Calculated properties

crystal & space group & case & method & calculated E$_{gap}$ [eV] & observed \\
\hline
Bi$_{2}$S$_{2}$Se & R$\bar{3}$m & -0.8% uniaxial strain along [1-100] & HSE06+D3(BJ) & 1.20 & - \\
Y$_{4}$GaN$_{5}$ & Immm & on the lattice of Sc4GaN5 & OFR2 & 0.29 & - \\
MnNi3S4 & P-43m & -2.25% biaxial strain in the (110) plane & DFT-HSE06 & 0.00 & - \\
HgZn$_{2}$S$_{3}$ & Imm2 & - & DFT-r2SCAN & 1.38 & - \\
Al$_{3}$PAsSb & Cm & at 0.5 GPa & DD-RSH-CAM & 1.47 & - \\
Ba$_{3}$Sc$_{2}$WO$_{9}$ & P$\bar{3}$m1 & - & DFT-HSE06 & 3.86 & - \\
K$_{2}$NaInI$_{4}$ & P2/m & +0.75% uniaxial strain along [010] & r2SCAN+rVV10 & 3.00 & - \\
Ni$_{3}$AgAu$_{2}$In$_{6}$ & R$\bar{3}$ & +4.5% biaxial strain in the (0001) plane, other dimensions held & DFT-HSE06 & 0.00 & - \\
KTaAs$_{2}$ & I$\bar{4}$2d & +1.6% biaxial strain in the (001) plane & evGW@r2SCAN & 1.28 & - \\
TiGa$_{2}$Al & I4/mmm & - & DFT (LDA) & 0.00 & - \\
Pd$_{5}$Hf & Cmmm & on the lattice of Pd5Zn & DFT (LDA) & 0.00 & - \\
chalcopyrite zinc germanium arsenide & I$\bar{4}$2d & -3% uniaxial strain along [100] & DFT (LDA) & 0.24 & unstrained ZnGeAs2 (chalcopyrite, I-42d): band gap = 1.15 eV (at Γ) \\
Zn2SiO4 & I-42m & at 12 GPa & DFT-HSE06 & 4.94 & Zn2SiO4 (willemite, R-3) at ambient pressure: band gap = 5.4 eV \\
ordered Mg$_{0.8}$Zn$_{0.2}$O & I4/mmm & at 6 GPa & DFT-HSE06 & 4.86 & - \\
calcium ferrite-type strontium indate & - & +2.4% uniaxial strain along [001] & DD-r2SCANH & 4.45 & unstrained SrIn2O4 (tunnel structure, Pnma): band gap = 3.6 eV \\
Rb$_{2}$LiAlCl$_{6}$ & Fm$\bar{3}$m & - & rSCAN & 4.77 & - \\
CuNiGe4 & R-3m & - & DFT-r2SCAN & 0.00 & - \\
W$_{2}$Ti$_{2}$Ge$_{3}$Si$_{5}$ & P4mm & - & DFT-PBEsol & 0.00 & - \\
In$_{2}$AlGaAs$_{2}$Sb$_{2}$ & Pm & - & QSGW & 0.78 & - \\
CaHf2Ir2 & Fmmm & - & DFT-r2SCAN & 0.00 & - \\
FeSi-type ruthenium monosilicide & P2$_{1}$3 & +1% uniaxial strain along [110], other dimensions held & DFT-HSE06 & 0.73 & unstrained RuSi (P213): band gap = 0.26 eV (electrical transport) \\
PtPdCo$_{2}$Ni$_{2}$ & Imm2 & - & WC & 0.00 & - \\
Sr2ZnGa3Al4 & P-4m2 & - & vdW-DF3-opt1 & 0.00 & - \\
AgTlGeF$_{6}$ & P312 & - & DFT-HSE06 & 5.17 & - \\